First-principles data

2H-WSe2 (space group P63/mmc), +0.75% biaxial strain in the (0001) plane
functional: DFT-PBE
harmonic mean of the directional hole effective masses: 0.856 m_e
measured: WSe2 (monolayer, P63/mmc): hole mass = 0.45 m_e (monolayer, temperature dependence of Shubnikov-de Haas oscillation amplitude)